Simulation summary

At the r²SCAN level, a neutral Ni-on-Zr antisite (10-fold site) in Zr3Ni4Sb2As2 (Fmm2) (33-atom cell) (remark: doubtful: the moment doesn't fit the electron count, so bands are partly filled on this k-mesh) shows a total spin magnetic moment of the cell of 2.458 Bohr magnetons and a max. atomic spin moment m$_s$ of 1.050 Bohr magnetons.
According to optB88-vdW, Zn$_{\mathrm{Mg}}$ in Rb$_2$MgMnF$_6$ (P4/mmm, #123) (1 in 4) (remark: not the ground state; doubtful: it includes the strain energy of another functional's geometry) has a substitution energy E$_{sub}$ of 3.68 eV.
According to GGA-PBEsol, a (100)-cut slab of Ba$_2$TaAs$_3$ (about 13 Å thick (on the ordered crystal's own axes), with Sb for the outermost As) has a mean NN distance of 2.828 angstrom, a height difference Δz between the highest and lowest atoms of 11.15 angstrom and a distance from a substituted site to the nearest host atom in the film of 2.839 angstrom.
According to HSE, a (100)-oriented surface of Ti$_2$In$_5$ (P4/mbm, #127) (14.9 Å film) has a computed energy band gap of 0.00 eV. Measurements on bulk Ti2In5 (P4/mbm) find a band gap of 0 eV (metallic, no gap).